Computed values

Formula, Space group, System, Functional, Calculated band gap [eV], expt.
SrAg₂GeS₄, I222, -, HSE, 1.45, "SrAg2GeS4 (tetragonal Ag2BaGeS4 type, I-42m): band gap = 1.73 eV (powder, diffuse reflectance)"
In₂PbGeTe₂, Cm, "(001)-plane biaxial strain: +3%, cell clamped out of plane", r2SCAN+rVV10, 0.00, -